Computed values

TiWCoCu (Pmmm) (-1% axial strain in the [001] direction) was studied in HISS, where its computed E$_{gap}$ equals 0.00 eV.
stannite Cu$_2$HgSiTe$_4$ (I$\bar{4}$2m) was studied in optB86b-vdW (remark: doubtful: the gap is so narrow that the bands may be crossed or inverted), where its computed E$_{gap}$ equals 0.03 eV.
SrCuPtGa2 (I-4m2) was studied in r2SCAN, where its computed E$_{gap}$ equals 0.00 eV.
Within vdW-DF, 4H-zinc sulfide (+1% axial strain along [0001] at fixed cross-section) is found to have a computed E$_{gap}$ of 2.07 eV. Experiment gives unstrained ZnS (4H, P63mc) a band gap of 3.85 eV.
Within HSE06, In$_3$AlN$_3$Sb (Cm) (remark: doubtful) is found to have a computed E$_{gap}$ of 0.21 eV.
Within r2SCAN+D3(BJ), CdAl2S4 (R-3m) (on the lattice of MgAl2S4) is found to have a computed E$_{gap}$ of 1.82 eV. In experiments on unstrained CdAl2S4 (tetragonal, I-4), the band gap is 4.2 eV (approximate).
Within PBEsol, SrZn$_2$O$_3$ (Immm) ((001) in-plane biaxial strain of -1.5%) is found to have a computed E$_{gap}$ of 1.26 eV.
MgCd3STe3 (Pm) was studied in DD-RSH-CAM, where its computed E$_{gap}$ equals 1.65 eV.
Within HISS, ruthenium diboride (Pmmn) ((100) in-plane biaxial strain of +0.5%) is found to have a computed E$_{gap}$ of 0.00 eV. When unstrained RuB2 (Pmmn) is measured, the band gap is 0 eV (a metal, no gap).
Within OFR2, cubic Pt$_3$Al ((001) in-plane biaxial strain of -1.2%) is found to have a computed E$_{gap}$ of 0.00 eV.
Within HSE06, MgY$_2$In (Fm$\bar{3}$m) is found to have a computed E$_{gap}$ of 0.00 eV.
Within DD-r2SCANH, KYSSe (R3m) is found to have a computed E$_{gap}$ of 3.50 eV.
MnNbPt$_2$ (P4/mmm) was studied in r2SCAN, where its computed E$_{gap}$ equals 0.00 eV.
Within HSE06, La3YS6 (P3m1) (-1.5% biaxial strain in the (11-20) plane) is found to have a computed E$_{gap}$ of 2.98 eV.
Li2ZnGeS2Se2 (C2, no. 5) was studied in r2SCAN, where its computed E$_{gap}$ equals 2.14 eV.
Within HSE06, Sr$_2$MgAlIn$_2$ (P1) is found to have a computed E$_{gap}$ of 0.00 eV.
InAl2NP2 (Imm2) (+3% biaxial strain in the (001) plane, other dimensions held) was studied in PBE0-1/3, where its computed E$_{gap}$ equals 2.72 eV.
Within HSE06, W$_2$IrCo (Pmmm) is found to have a computed E$_{gap}$ of 0.00 eV.
indium monosulfide (Pnnm) ((001) in-plane biaxial strain of +1.6%) was studied in PBEsol (remark: doubtful: it relaxed to a cell whose proportions differ from the given one's by over 8%), where its computed E$_{gap}$ equals 0.80 eV. Measurements on unstrained InS (β, orthorhombic, Pnnm) find a band gap of 2.07 eV (indirect).
GeCu2O4 (Fddd) (+2% biaxial strain in the (110) plane) was studied in HISS, where its computed E$_{gap}$ equals 4.35 eV.
ZrNbWPd (Immm) (-2% axial strain in the [010] direction) was studied in r2SCAN+D3(BJ)-ATM, where its computed E$_{gap}$ equals 0.00 eV.
BaGeN$_2$ (P4/nmm) was studied in optB88-vdW, where its computed E$_{gap}$ equals 0.00 eV.
BaPbW$_2$O$_6$ (Fm$\bar{3}$m) was studied in MS0, where its computed E$_{gap}$ equals 0.00 eV.
Within WC, Sc$_2$RuAl (Fm$\bar{3}$m) is found to have a computed E$_{gap}$ of 0.00 eV.